DFT results

With MN15, we obtain for Sc2InAlN4 in Pm a calculated band gap of 4.46 eV.

With HSE06, we obtain for NBT in No. 146 a calculated band gap of 4.16 eV. As measured, Bi0.5Na0.5TiO3 (rhombohedral perovskite, R3c) has a band gap of 3.07 eV (powder, UV-vis absorption).

With r²SCANh, we obtain for zinc metagermanate in No. 38 a calculated band gap of 2.90 eV.

With DD-r²SCANH, we obtain for fergusonite LuNbO4 in C2/c (+0.8% uniaxial strain along [100]) a calculated band gap of 6.07 eV.

With GLLB-SC, we obtain for B3 magnesium telluride (uniaxially strained by -1% along [110]) a calculated band gap of 4.43 eV. Experiment gives unstrained MgTe (F-43m) a band gap of 3.6 eV.

With HSE06, we obtain for Ca2SnS3 in No. 71 (remark: doubtful: the cell's symmetry or starting geometry may have kept it from a lower structure) a calculated band gap of 1.91 eV.

Calculations on chalcopyrite silver gallium diselenide in No. 122 (under 6 GPa pressure) with PBEsol yield a calculated band gap of 0.47 eV. Experimentally, AgGaSe2 (chalcopyrite, I-42d) at ambient pressure has a band gap of 1.83 eV (300 K).

Calculations on ZnWSe4 in C2/c (at 3 GPa) with rVV10 yield a calculated band gap of 0.00 eV.

With PBEsol, we obtain for Cs2MgCdBr6 in No. 225 a calculated band gap of 1.56 eV.

With DSH, we obtain for BaZn2O3 in Immm (on the lattice of SrZn2O3) a calculated band gap of 4.37 eV.

With HSE12s, we obtain for ZnAlGaO4 in No. 74 a calculated band gap of 5.54 eV.

Calculations on Ga4SnSb2S in No. 121 with r²SCAN0 yield a calculated band gap of 1.45 eV.